DFT results

Q: What does TASK give for Be2SSe (I-42d)?
A: The hole mass (harmonic mean over directions) is 0.552 m_e.

Q: What does MACE-MPA-0 (machine-learned potential) give for Rb2LiScH6 (Fm-3m, No. 225)?
A: The energy of formation is -0.3 eV per atom.

Task: estimate the HSE result for Sr2Ni2As2N (C2/m, No. 12) (+2% uniaxial strain along [001], other dimensions held).
Answer: calculated band gap 0.0 eV

Q: What does LDA give for TaTiW2 (P4/mmm, No. 123) (remark: doubtful: it includes the strain energy of another functional's geometry)?
A: The energy relative to the Fm-3m order is 17.04 meV/atom.

Task: estimate the SCAN+rVV10 result for Ba6Ni5O15 (R32, No. 155).
Answer: net moment 0.1 μB per atom

Task: estimate the HSE result for Al6MoO12 (R-3, No. 148).
Answer: energy of formation -2.7 eV per atom

Task: estimate the rMS-RPBEl result for MoRuIrO6 (P-3m1) (at 6 GPa) (remark: doubtful: the run may have ended in a false, metastable or unconverged electronic or spin state).
Answer: density of states within about 0.4 eV of the Fermi level 0.653 states/eV per atom and largest spin moment on one atom 0.000 μB

Q: What does r2SCAN+SOC give for Zr2RuGe2 (P4/mbm, No. 127)?
A: The energy of formation is -0.8 eV per atom.

Task: estimate the DD-PBE0 result for CsCrSe2 (R-3m, No. 166).
Answer: largest spin moment on one atom 3.092 μB

Q: What does GGA-PBEsol give for PtNi4 (I4/m, No. 87) (+0.8% biaxial strain in the (001) plane)?
A: The strain normal to the (001) plane is -1.007 %.

Q: What does MACE-MPA-0 (machine-learned potential) give for Sc3Hf2ZrRu3Ir3 (Imm2) (-1.5% biaxial strain in the (010) plane)?
A: The energy relative to the unstrained cell is 7.685 meV/atom and the mean in-plane stress, positive in tension is -4.963 GPa.

Q: What does WC give for Co3Ga (Pm-3m, No. 221) (-2% biaxial strain in the (001) plane)?
A: The net moment is 1.0 μB per atom.

Task: estimate the r²SCAN result for TaNbPd (P4/nmm, No. 129) (-4.5% biaxial strain in the (001) plane, other dimensions held).
Answer: mean distance to the nearest neighbour 2.667 Å, shortest distance from Nb to its first shell of neighbours 2.723 Å and longest distance from Nb to its first shell of neighbours 3.265 Å

As measured, unstrained ZnS (4-layer polytype, P63mc) has a volume of 19.81 Å³/atom (diffraction).
Task: estimate the Stillinger-Weber (force field) result for 4H-ZnS (-1% uniaxial strain along [0001]).
Answer: volume 20 Å³ per atom

Task: estimate the GAM result for Au2CuZn (P4/mmm, No. 123) (remark: doubtful).
Answer: mean Fermi velocity 11.71 10⁵ m/s

As measured, Li2SiO3 (Cmc21) has a volume of 9.84 Å³/atom (diffraction).
Task: estimate the MACE-MPA-0 (machine-learned potential) result for Li2SiO3 (Cmc21, No. 36).
Answer: volume 10 Å³ per atom

Task: estimate the DD-r2SCANH result for In3Al3P4As2 (P3m1, No. 156) (+2% biaxial strain in the (0001) plane).
Answer: calculated smallest direct gap 1.865 eV

Task: estimate the SevenNet-0 (machine-learned potential) result for Tb3Ga5O12 (Ia-3d, No. 230).
Answer: volume 12 Å³ per atom

Task: estimate the SevenNet-l3i5 (machine-learned potential) result for CaAgS2 (P4/mmm, No. 123) (remark: without LO-TO splitting).
Answer: top optical phonon 302 cm⁻¹

Task: estimate the r²SCAN result for MgCu4P2 (R-3m, No. 166).
Answer: density of states within about 0.2 eV of the Fermi level 0.137 states/eV per atom

Q: What does GGA-PBEsol give for V3Hf2Ta3C8 (P2/m, No. 10)?
A: The volume is 10 Å³ per atom.

Task: estimate the TASK result for Ni2Pd2GeSi (P4/mmm, No. 123).
Answer: density of states within about 0.4 eV of the Fermi level 0.446 states/eV per atom

Experimentally, ScFeO3 (R3c) has an ordered moment of 3.71 μB (for Fe, roughly, at 5 K).
Task: estimate the LDA result for ScFeO3 (R-3c).
Answer: density of states within about 0.2 eV of the Fermi level 0.797 states/eV per atom, spin polarisation near the Fermi level -58.44 % and largest spin moment on one atom 2.810 μB

Q: What does LDA give for LiGe2 (R-3m, No. 166) (+1% uniaxial strain along [0001])?
A: The density of states within about 0.2 eV of the Fermi level is 0.332 states/eV per atom, the mean Fermi velocity is 7.687 10⁵ m/s, the energy relative to the unstrained cell is 0.269 meV/atom and the uniaxial stress, positive in tension is 0.495 GPa.